Simulation summary

1. pyrite-type zinc dioxide: r2SCAN+rVV10 calculated smallest direct gap 2.901 eV
2. Mg2BeHgZn2Te6 [C2, No. 5], strained +6.75% in shear between [100] and [010]: DD-r2SCANH calculated smallest direct gap 2.122 eV
3. B1 zinc monoxide, +1.5% strain applied along the [001] axis: rSCAN calculated smallest direct gap 2.755 eV [measured: unstrained ZnO (wurtzite, P63mc): band gap 3.2 eV]
4. CaSc<sub>2</sub>B<sub>2</sub>O<sub>7</sub> [R32], at p = 2 GPa: HSE06 calculated smallest direct gap 6.360 eV
5. YIn<sub>2</sub>ScO<sub>6</sub> [P1], keeping the La<sub>2</sub>YScO<sub>6</sub> lattice: r²SCAN calculated smallest direct gap 2.179 eV
6. GeHfO4 [Cmmm]: mBJ calculated smallest direct gap 3.509 eV
7. CsRb2InBr4 [P2/m], +2.4% uniaxial strain along [010]: HSE06 calculated smallest direct gap 4.102 eV
8. SnHgS2 [P-3m1]: HSE06 calculated smallest direct gap 1.025 eV
9. Sr<sub>4</sub>YSc<sub>7</sub>O<sub>16</sub> [Pm]: B1WC calculated smallest direct gap 4.943 eV
10. BaZrS3 [C2/m]: HSE06 calculated smallest direct gap 1.058 eV, hole mass (harmonic mean over directions) 0.536 m_e [measured: BaZrS3 (Pnma): band gap 1.88 eV (powder, diffuse reflectance)]
11. KLi<sub>2</sub>Sb [Fm-3m]: PBEsol calculated smallest direct gap 1.730 eV
12. ordered Mg<sub>0.5</sub>Cd<sub>0.5</sub>S<sub>0.5</sub>Se<sub>0.5</sub> [Pmm2], (010)-plane biaxial strain: +1.6%: HSE06 calculated smallest direct gap 2.655 eV
13. AlP (aluminum monophosphide) [P4<sub>2</sub>/mnm], under biaxial strain of +1.5% in the (100) plane, other dimensions fixed: HSE06 calculated smallest direct gap 2.492 eV [measured: unstrained AlP (zincblende, F-43m): smallest direct gap 3.63 eV (4 K, optical)]
14. C<sub>4</sub>N<sub>6</sub> [Cmce], at p = 4 GPa: GLLB-SC calculated smallest direct gap 2.495 eV
15. γ-TaNO, (001)-plane biaxial strain: -0.8%: HSE06 calculated smallest direct gap 3.675 eV [measured: unstrained TaNO (C2/m): smallest direct gap 2.59 eV (powder, optical)]
16. ordered AlP<sub>0.5</sub>Sb<sub>0.5</sub> [P3m1]: WC calculated smallest direct gap 0.246 eV